rhombohedral Ba₃H₂Si₂O₆ (space group R-3m) was studied in AFQMC on the volume (with the RPA's size correction), where its AFQMC equilibrium volume equals 15.14 Å3/atom, its ΔV/V (AFQMC − DFT) equals 0.6 % and its bulk modulus K calculated with AFQMC equals 75 GPa.
anhydrite (calcium sulphate) was studied in AFQMC on the volume (with the RPA's size correction), where its AFQMC equilibrium volume equals 12.64 Å3/atom, its ΔV/V (AFQMC − DFT) equals 1.2 % and its bulk modulus K calculated with AFQMC equals 68 GPa. In the lab, CaSO4 (Cmcm) shows a volume of 12.72 Å³/atom (diffraction) and a bulk modulus of 56.1 GPa (anhydrite).